crystal, space group, case, method, remark, result, measured
hcp scandium, -, -, revTPSS, -, Sc spin magnetic moment ms 0.00 μ_B, -
Cu2MgSiS4, Pmn21, -, r2SCAN0, -, formation energy from the elements -0.96 eV per atom, -
monoclinic molybdenum dioxide, -, -, r2SCAN, -, Mo spin magnetic moment ms 0.00 μ_B, -
chalcopyrite copper gallium disulfide, -, -, r2SCAN0, -, C33 120 GPa; C44 54.4 GPa; C66 54.1 GPa, -
RhAs3, Im-3, -, rev-vdW-DF2, -, C33 228 GPa; C44 70.6 GPa; C66 70.6 GPa, -
rock salt sodium bromide, Fm-3m, -, revTPSS, -, TO phonon frequency at Γ 133 cm-1, zone-centre TO phonon 133 cm⁻¹ (rock-salt)
Cs, Im-3m, -, r2SCAN+D4, -, C33 2.2 GPa; C44 1.3 GPa; C66 1.3 GPa, "C44 1.5 GPa (bcc, 298 K)"
Tl2BiP2S7, C2/c, on the r2SCAN+rVV10 structure, DD-RSH-CAM with spin-orbit coupling, -, theoretical minimum direct band gap 2.76 eV, -
B4C (boron carbide), Cm, -, PBEsol, -, bulk modulus B0 245 GPa, B4C (R-3m): bulk modulus 248 GPa
orthorhombic copper germanate, -, -, PBE0, -, Cu spin magnetic moment ms 0.76 μ_B, -
pyrite-type nickel disulfide, -, based on the r2SCAN crystal structure, r2SCAN with its own U and V, -, Ni spin magnetic moment ms 1.62 μ_B, "ordered moment 1.17 μB (for Ni, 4.2 K, neutron powder diffraction)"
CuAs2O4 (copper(II) metaarsenite), P42/mbc, -, LAK, -, orientation-averaged shear modulus G 20.0 GPa; aggregate Young's modulus 51.1 GPa; isotropic Poisson's ratio 0.280; C11 43.1 GPa; C12 28.5 GPa; C13 21.5 GPa, -
Heusler Pd2ZrIn, -, -, vdW-DF3-opt2, -, formation energy from the elements -0.72 eV per atom, -
Zn2PN3, Cmc21, on the r2SCAN structure, HSE06 with spin-orbit coupling, -, theoretical band gap Eg 4.17 eV, "band gap 3.8 eV (powder, 295 K, diffuse reflectance)"
BaCuTeF, P4/nmm, -, BLYP, -, mean atomic volume 25.1 Å3/atom, -
Ba(N3)2 (barium azide), P21/m, -, r2SCAN+D4, -, static dielectric constant κ 6.8, static permittivity 7.7
scheelite-type CaMoO4, I41/a, -, AM05, -, C33 117 GPa; C44 30.8 GPa; C66 38.0 GPa, "C33 126 GPa (single crystal, 293 K), C44 36.9 GPa (single crystal, 293 K), C66 46.1 GPa (single crystal, 293 K)"
defect chalcopyrite cadmium indium telluride, -, using the r2SCAN-rVV10 relaxed structure, G0W0 from HSE06, -, theoretical band gap Eg 1.99 eV, band gap 1.27 eV (optical absorption)
GaSb (gallium antimonide), -, using the r2SCAN-rVV10 relaxed structure, RPA, -, bulk modulus B0 58 GPa, "bulk modulus 56 GPa (polycrystal, 298 K)"
ZnSO4·7H2O, P212121, -, PBE+D3, -, mean atomic volume 8.8 Å3/atom, -
1:2 ordered perovskite barium magnesium tantalate, -, -, HSE06+D3, -, ion-clamped dielectric constant 4.10, -
ZrSeS, P3m1, -, vdW-DF3-opt2, -, lattice parameter along the a axis 3.705 angstrom; c lattice constant 5.953 angstrom, -
rock salt lithium bromide, Fm-3m, -, revPBE+D3, -, C33 64.4 GPa; C44 23.5 GPa; C66 23.5 GPa, "C44 19.1 GPa (rock salt, single crystal)"
Mn2ZnAs2, P-3m1, -, optB88-vdW, -, Mn spin magnetic moment ms 3.22 μ_B, -
EuO, Fm-3m, on the r2SCAN structure, HSE06, -, theoretical band gap Eg 0.00 eV, "band gap 1.12 eV (rocksalt, 298 K)"
orthorhombic perovskite scandium aluminate, -, -, RPBE, -, mean atomic volume 9.8 Å3/atom, "volume 9.30 Å³/atom (283 K, diffraction)"
rock salt barium telluride, -, -, HSE06, -, formation energy from the elements -2.05 eV per atom, "formation enthalpy -269.6 kJ/mol, or -1.397 eV/atom"
Ba2TbNbO6, I4/m, -, PBEsol, -, mean atomic volume 14.9 Å3/atom, volume 15.19 Å³/atom (diffraction)
2H-tungsten diselenide, -, -, SCAN, without LO-TO splitting, highest Γ-point phonon frequency 310 cm-1, highest zone-centre phonon 310 cm⁻¹ (resonant Raman scattering)
tellurobismuthite (bismuth(III) telluride), -, -, r2SCAN+D3, -, orientation-averaged shear modulus G 18.2 GPa; aggregate Young's modulus 45.0 GPa; isotropic Poisson's ratio 0.239; C11 69.4 GPa; C12 18.2 GPa; C13 17.7 GPa, "shear modulus 18 GPa (polycrystal, 300 K, resonant ultrasound), Young's modulus 47 GPa (polycrystal, 300 K, resonant ultrasound), C11 68.47 GPa (single crystal, 300 K), C12 21.77 GPa (single crystal, 300 K), C13 27 GPa (280 K, ultrasound)"
wurtz-kesterite Li2ZnSnSe4, -, -, r2SCANh, -, theoretical minimum direct band gap 2.67 eV, band gap 1.87 eV (monoclinic)
chalcopyrite ZnGeP2, I-42d, -, r2SCAN, -, formation energy from the elements -0.29 eV per atom, "formation enthalpy -96.7 kJ/mol, or -0.251 eV/atom"